First-principles data

formula  space group  system  functional  remark  result  experiment
monoclinic Ga2S3  Cc  -  PBE+D4  doubtful: it includes the strain energy of another functional's geometry  E_form -0.8 eV per atom  formation enthalpy -516.3 kJ/mol, or -1.07 eV/atom (298 K)
Ge3Si  P63mc  Ga substituting for Ge (next to 4 Ge), 1 in 24  PET-OMat-S (machine-learned potential)  -  substitutional energy 0.2 eV  -
Pb2SSe  Pmn21  (100) surface, 8.6 Å film  PBE  doubtful: it includes the strain energy of another functional's geometry  specific surface energy 0.2 J m-2  -
orthorhombic TaHfSi(0 1 0) surface  Pnma, No. 62  3.6 Å film  PBEsol  -  theoretical energy band gap 0.0 eV  -
NaInS2  R-3m  -  MACE-MPA-0 (machine-learned potential)  -  V/N 22 Å³ per atom  volume 20.76 Å³/atom (diffraction)
Ga2TeSe  -  neutral tellurium-on-gallium antisite (TeGa) (next to 1 Ga and 3 Te) in a sheet, 36-atom cell, from the pure elements  PBEsol  doubtful  E_form 2.2 eV  -
FeCoSi4  C2/m  (001) surface, 12.9 Å film  PBEsol  doubtful  ⟨d_NN⟩ 2.281 Å; slab thickness d between the centres of the outermost atoms 11.87 Å; shortest interatomic contact 2.256 Å  -
triclinic Sb4SSe3Te2  P1, No. 1  neutral sulfur-on-selenium antisite (SSe) (site 1 of 3), 30-atom cell  PBE0@PBE  -  theoretical widest gap in the density of states around E_F 1.195 eV; theoretical energy gap between occupied and unoccupied states 1.195 eV  -
tetragonal TiCs2BrICl4  I4mm, No. 107  -  PET-MAD-S 1.6+D3(BJ) (machine-learned potential)  -  Hill-averaged shear modulus G_H 7.44 GPa; VRH-averaged elastic modulus E 19.12 GPa; elastic modulus C11 26.16 GPa; elastic modulus C12 8.47 GPa; elastic modulus C13 11.98 GPa; elastic modulus C33 17.40 GPa  -
Sn3GeSi2N8  Pm  C substituting for N (site 2 of 8), 12.5% C  PBE  -  theoretical energy gap between occupied and unoccupied states 0.000 eV  -
tetragonal In2Pd(0 1 0) surface  I4/mmm, No. 139  7.3 Å film  PBEsol  doubtful  density of electronic states g(E) within roughly 0.2 eV on either side of the Fermi level 0.342 states/eV per atom  -
rhombohedral GaScN2(11-20) surface  R-3m, No. 166  4.7 Å film  MACE-MPA-0 (machine-learned potential)  -  specific surface energy 2.0 J m-2  -